Computed values

pyrochlore In2Si2O7, substitutional Cd on the Si site (CdSi), 1/8 substitution; HSE06; calculated widest band gap in the vicinity of the Fermi level 2.317 eV; calculated HOMO-LUMO gap 0.926 eV; net μ_spin per cell 2 μ_B; largest local spin magnetic moment μ_spin 0.246 μ_B
Ag2In2GeSe6 in Cc; HSE06; calculated widest band gap in the vicinity of the Fermi level 1.449 eV; calculated HOMO-LUMO gap 1.449 eV; vs experiment: band gap = 1.62 eV (100 K, optical absorption edge)
triclinic AuN2Te in P-1; PET-OMat-S+D3(BJ) (machine-learned potential); Hill-averaged shear modulus G_H 3.99 GPa; VRH Young's modulus 10.48 GPa; Poisson's ratio (Hill) 0.313
monoclinic MnPt5 intermetallic in C2/m; BLYP (remark: not the ground state); density of states within about 0.4 eV of the Fermi energy 1.115 states/eV per atom; spin polarisation near the Fermi level 21.92 %; largest local spin magnetic moment μ_spin 3.691 μ_B
monoclinic lanthanum gold silicide (La3Au2Si4) in C2/m, (010) facet, 4.2 Å thick film; PET-MAD-S 1.6 (machine-learned potential); surface formation energy 1.18 J/m^2
orthorhombic LiLaSn2 intermetallic in Cmcm, substitutional Lu on the La site (LuLa), 25% Lu-doped; vdW-DF-cx (remark: doubtful: the cells may differ in a second way, such as a distortion that only some of them made, so their differences needn't come from the stated change); density of states within about 0.4 eV of the Fermi energy 0.295 states/eV per atom
tetragonal BaAgSF(100) surface in P4/nmm, 4.2 Å thick film; PBEsol; CBM depth below vacuum 2.84 eV
orthorhombic vanadium gallium oxide (VGaO3) in Cmcm, (110) facet, 9.0 Å thick film; r2SCAN (remark: not the ground state; doubtful: the cell's symmetry or starting geometry may have kept it from a lower structure); net magnetization 0.27 Bohr magnetons per atom
Mg3PdAl3Ge2 in P-62m; PET-OMat-S (machine-learned potential); compression modulus 73 GPa
orthorhombic Al3PAs2 in Cmc2_1; LDA; calculated E_g (direct) 1.862 eV
orthorhombic Gd3Ni3Al2Ga intermetallic in Amm2; PBEsol; net magnetization 2.38 Bohr magnetons per atom
tetragonal Ag2HgGeTe4 in I-4; HSE06; calculated widest band gap in the vicinity of the Fermi level 0.567 eV; calculated HOMO-LUMO gap 0.567 eV
tetragonal sodium lanthanum tungsten oxide (Na5LaW4O16) in I4_1/a, substitutional Cd on the Na site (CdNa) (6-fold site), 1/10 substitution; r2SCAN; net μ_spin per cell 1 μ_B; largest local spin magnetic moment μ_spin 0.205 μ_B
cubic PtSbSe in P2_13, substitutional In on the Sb site (InSb), 1/16 substitution; PET-OMAD-S (machine-learned potential); substitution energy E_sub -0.64 eV
Y3In3TiS8 in R-3m, neutral H interstitial, 30-atom cell; r2SCAN+rVV10; calculated HOMO-LUMO gap 0.000 eV
LiFeC2O6 in R-3, P substituting for O, 1 in 24; DD-PBE0 (remark: not the ground state; doubtful); calculated widest band gap in the vicinity of the Fermi level 1.347 eV
rhombohedral calcium indium tin oxide (CaIn2SnO6) in R3; GW (G₀W₀@HSE06); calculated widest band gap in the vicinity of the Fermi level 3.770 eV; calculated HOMO-LUMO gap 3.770 eV
MgPb3S4 in C2/m, neutral Pb vacancy (site 3 of 3), 48-atom cell; r2SCAN; calculated widest band gap in the vicinity of the Fermi level 0.669 eV; calculated HOMO-LUMO gap 0.000 eV
ZrCuAl2 in C2/m, Nb substituting for Zr (16-fold site), 1 in 9; PBEsol; substitution energy E_sub 0.58 eV
TaFePt2 in I4/mmm; PBEsol; formation enthalpy -0.58 eV/atom
hexagonal Na3LiB4C4 in P-6m2; HSE06; V/N 9.1 Å3/atom
tetragonal Sr4CaZn intermetallic in P4/mmm; PET-OMat-S (machine-learned potential); V/N 44.0 Å3/atom
monoclinic SbSeCl in P2_1/m; rVV10; calculated widest band gap in the vicinity of the Fermi level 0.692 eV; calculated HOMO-LUMO gap 0.692 eV
orthorhombic Ta5NbMo6 intermetallic in Immm, neutral interstitial B (B_{i}), 24-atom supercell, referenced to the pure elements; PET-OMAD-S (machine-learned potential); ΔE_f 0.92 eV